First-principles data

* YRe2SiC (Cmcm, No. 63): r2SCAN atomic volume 16 A^3/atom
* ThTe2Se (Cmcm, No. 63): r2SCAN+rVV10 atomic volume 29 A^3/atom
* Tl2BeSiTe4 (I-42m): r2SCAN+rVV10 atomic volume 29 A^3/atom
* Nb2Cu2SiP (P4mm, No. 99): PBEsol atomic volume 14 A^3/atom
* KPt7(CN)15 (C2, No. 5): r2SCAN atomic volume 18 A^3/atom
* W4Tc (I4/m, No. 87): r2SCAN atomic volume 16 A^3/atom
* Ba2LuBiO6 (Fm-3m, No. 225): HSE06 atomic volume 15 A^3/atom
* C49 titanium disilicide (Cmcm, No. 63): r2SCAN atomic volume 14 A^3/atom [observed: TiSi2 (Fddd): volume = 14.14 Å³/atom (diffraction)]